- BaZnGe (space group No. 129): SG4 volume 25 Å³ per atom; vs expt.: BaZnGe (P63/mmc): volume 27.68 Å³/atom (diffraction)
- Ca$_2$PdPtGe$_6$ (space group No. 38): DFT-PBEsol volume 20 Å³ per atom
- V2Al (space group Cmcm): PET-OMat-S (machine-learned potential) volume 14 Å³ per atom
- Na$_3$SeF (space group No. 221): DFT (LDA) volume 17 Å³ per atom
- Al$_2$BP$_3$ (space group No. 156): AM05 volume 18 Å³ per atom
- Ta$_3$Nb$_3$Cd$_3$Ag (space group No. 38): PET-MAD-S 1.6 (machine-learned potential) volume 19 Å³ per atom
- Ge4SnSi2C (space group Pm): r2SCAN+SOC volume 20 Å³ per atom
- Mg$_4$GeSe$_5$ (space group No. 87): DFT-PBEsol volume 21 Å³ per atom
- SrAg$_2$SnSi (space group No. 107): hybrid DFT (HSE06) volume 23 Å³ per atom
- HfTiMo$_2$N$_4$ (space group No. 10): PET-MAD-S 1.6 (machine-learned potential) volume 10 Å³ per atom
- InGaAl2Sb3As (space group Cm): DFT (r2SCAN) volume 29 Å³ per atom
- LaPdGeO (space group P4/nmm): optPBE-vdW volume 19 Å³ per atom
- ScVO$_4$ (scandium vanadate) (space group No. 63): SevenNet-0+D3(BJ) (machine-learned potential) volume 13 Å³ per atom; vs expt.: ScVO4 (I41/amd): volume 11.79 Å³/atom (296 K, diffraction)
- Ti3Ru4Ta (space group Pmmm): MACE-MPA-0 (machine-learned potential) volume 15 Å³ per atom
- VCu$_2$Al (space group No. 225): DFT (r2SCAN) volume 13 Å³ per atom
- Mg$_3$Zr$_2$TiPd$_6$ (space group No. 71): DFT-PBEsol volume 16 Å³ per atom
- Ta$_2$NbV$_3$Mn$_6$ (space group No. 65), +3% biaxial strain in the (010) plane: DFT-PBEsol volume 13 Å³ per atom
- Hf3TiSe5Te3 (space group P3m1), at 2 GPa: r2SCAN+rVV10 volume 25 Å³ per atom
- Pt$_4$Se$_3$S (space group No. 121): DFT-PBEsol volume 21 Å³ per atom
- HfZrV$_{10}$ (space group No. 12), +0.8% biaxial strain in the (001) plane: DFT-PBEsol volume 14 Å³ per atom
- KCa2InI6 (space group R3): DFT-PBEsol volume 42 Å³ per atom
- SiSbSe3 (space group R-3): MACE-MPA-0+D3(BJ) (machine-learned potential) volume 26 Å³ per atom
- Ba$_5$In (space group No. 123), +2.4% biaxial strain in the (100) plane: HSE12 volume 61 Å³ per atom
- GeSiC$_2$ (space group No. 160): r2SCAN+D3(BJ) volume 12 Å³ per atom